formula	symmetry	case	theory	remark	top zone-centre optical mode [cm⁻¹]	observed
La5YAu4Ag2	I4mm	-	r2SCAN	without LO-TO splitting	128	-
HfIrCu	Cmcm	+1.6% biaxial strain parallel to (010), zero out-of-plane strain	r2SCAN	without LO-TO splitting	210	-
CuHg2InSe4	I-4	-	LDA	without LO-TO splitting	220	-
C54 RuAl2	-	[010] axis strained uniaxially by +1.5%	PBEsol	without LO-TO splitting	472	-
3R-MoSe2	-	[1-100] axis strained uniaxially by +0.5%	r²SCAN+D3(BJ)	without LO-TO splitting	353	MoSe2 (monolayer, P63/mmc): highest zone-centre phonon = 355.1 cm⁻¹ (monolayer, 4 K, near-resonant Raman)
rhombohedral Ca3SiO5	-	(10-10) in-plane biaxial strain of -3.6%	rigid-ion Morse (force field)	without LO-TO splitting	1011	-
SrPd2In	R-3m	-	PBEsol	without LO-TO splitting	192	-
ordered Rb0.5K0.5AsF4	C2	-	PBEsol	without LO-TO splitting	626	-
InGa6P7	R3m	(0001) in-plane biaxial strain of -2%	PBEsol	without LO-TO splitting	395	-
Cs2Ga2As2O	C2/m	-	HSE06	without LO-TO splitting	649	-
CaO	P63/mmc	(0001) in-plane biaxial strain of +1.5%	r²SCAN+D4	without LO-TO splitting	528	unstrained CaO (Fm-3m): highest zone-centre phonon = 295 cm⁻¹ (infrared dielectric response)
Ni3In2Sn	P6/mmm	-	PBEsol	without LO-TO splitting	255	-